How well do first-principles methods describe Cu3FeS4 (I-42m)?

### Lattice constant c
| source | value | notes |
|---|---|---|
| PBEsol | 10.14 Å | calculated |
| r2SCAN | 10.35 Å | calculated |
| measured | 10.46 Å | powder X-ray diffraction |

### Lattice constant a
| source | value | notes |
|---|---|---|
| PBEsol | 5.139 Å | calculated |
| r2SCAN | 5.218 Å | calculated |
| measured | 5.26 Å | powder X-ray diffraction |